Simulation summary

orthorhombic ordered Mg₀.₂₅Zn₀.₇₅O (space group Cmmm), -2.4% uniaxial strain along [100]
functional: TASK
calculated energy gap: 2.92 eV
measured: Mg0.25Zn0.75O (alloy, wurtzite, P63mc): band gap = 3.8 eV (film, 300 K, optical absorption)

rhombohedral Cu₂InN (space group R3̄m)
functional: HSE03
calculated energy gap: 0.00 eV

tetragonal TiRhCuSi₂ (space group I4̄m2), on the lattice of ZrRhCuSi2
functional: HSE06
calculated energy gap: 0.00 eV

monoclinic In₃GaAs₃Sb (space group Pm)
functional: mBJ
calculated energy gap: 0.00 eV

tetragonal TaNbCu₃Al₃ (space group P4mm), +3% biaxial strain in the (001) plane, other dimensions held
functional: PBEsol
calculated energy gap: 0.00 eV

tetragonal CuScS₂ (space group I4̄2d), +2.25% shear strain between [001] and [110]
functional: DD-PBE0
calculated energy gap: 2.02 eV
measured: unstrained CuScS2 (P3m1): band gap = 2.05 eV (powder, diffuse reflection spectroscopy)

B19 TiPd (space group Pmma)
functional: r2SCAN+rVV10
calculated energy gap: 0.00 eV

tetragonal Cd₄ZnSeTe₄ (space group I4̄m2), -2.25% biaxial strain in the (001) plane
functional: HSE06
calculated energy gap: 1.43 eV

tetragonal AgAlSnSe₄ (space group I4̄)
functional: DSH
calculated energy gap: 2.52 eV
measured: AgAlSnSe4 (tetragonal): band gap = 1.85 eV

monoclinic LaTe₂ (space group C2/m), -0.75% uniaxial strain along [100]
functional: HSE06
calculated energy gap: 1.02 eV

CaTiO3 (space group R-3)
functional: HSE06
calculated energy gap: 5.48 eV
measured: CaTiO3 (Pnma): band gap = 3.62 eV

monoclinic Sn₂Ge₄Si₃C₃ (space group Cm)
functional: HSE06
calculated energy gap: 0.00 eV

TiZn2 (space group P-3m1), on the lattice of ScZn2
functional: r2SCAN
calculated energy gap: 0.00 eV

Pt3In (space group P63/mmc)
functional: BEEF-vdW
calculated energy gap: 0.00 eV
measured: Pt3In (Cu3Au type, Pm-3m): band gap = 0 eV (a metal, no gap)

trigonal ordered In₀.₅Al₀.₅N (space group P3m1), -0.8% uniaxial strain along [1-100]
functional: LAK
calculated energy gap: 1.67 eV
measured: In0.5Al0.5N (alloy, wurtzite, P63mc): optical gap = 2.56 eV (film, sputtered on sapphire, degenerate n-type 10^20-10^21 cm-3, Burstein-Moss shifted)

tetragonal SrTiN₂ (space group P4/nmm)
functional: HSE06
calculated energy gap: 1.92 eV
measured: band gap = 1.63 eV (polycrystal, optical absorption edge)

NbCoNiAl (space group F-43m), at 1.5 GPa
functional: optB86b-vdW
calculated energy gap: 0.00 eV

orthorhombic TiIr (space group Cmmm), +1.5% biaxial strain in the (001) plane
functional: HSE06
calculated energy gap: 0.00 eV
measured: unstrained TiIr (phase not stated): band gap = 0 eV (a metal, no gap)

tetragonal PbSnSe₂ (space group P4/mmm)
functional: MGGAC
calculated energy gap: 0.00 eV

hexagonal ZnNi₂In (space group P6₃/mmc)
functional: HSE12
calculated energy gap: 0.00 eV

wurtzite CdTe (space group P63mc)
functional: TASK
calculated energy gap: 1.96 eV
measured: CdTe (P63mc): band gap = 1.47 eV (film, UV-Vis absorption)

InS (space group R-3m)
functional: HSE06+D3(BJ)
calculated energy gap: 1.64 eV
measured: InS (β, orthorhombic, Pnnm): band gap = 2.07 eV (indirect)

Ga3AlNAs3 (space group Pmm2), on the lattice of Ga3AlNP3
functional: GW (G₀W₀@HSE06)
calculated energy gap: 1.29 eV

trigonal ordered Sc₀.₅Ga₀.₅N (space group P3m1)
functional: HSE06
calculated energy gap: 3.44 eV

Ag2Cu3Al2 (space group C2/m), -3% uniaxial strain along [001]
functional: vdW-DF
calculated energy gap: 0.00 eV

tetragonal PbHg₂Zn₂Se₅ (space group I4̄m2)
functional: HSE06
calculated energy gap: 1.19 eV

tetragonal In₂O₃ (space group P4̄2₁c)
functional: PBEsol
calculated energy gap: 0.89 eV
measured: In2O3 (cubic bixbyite, Ia-3): band gap = 2.9 eV

orthorhombic IF₃ (space group Cmc2₁)
functional: DSH
remark: doubtful: the cell's symmetry or starting geometry may have kept it from a lower structure
calculated energy gap: 5.04 eV

Ti2V2N3 (space group C2/m)
functional: HISS
calculated energy gap: 0.00 eV

monoclinic In₂Sn (space group C2/m)
functional: HSE06
remark: doubtful: it relaxed to a cell whose proportions differ from the given one's by over 8%
calculated energy gap: 0.00 eV

tetragonal GaAl₂BN₄ (space group I4̄2m), -3% biaxial strain in the (001) plane, other dimensions held
functional: vdW-DF2
calculated energy gap: 3.68 eV

monoclinic InGaSTe₂ (space group Cc), -0.5% biaxial strain in the (001) plane
functional: PBEsol
calculated energy gap: 1.14 eV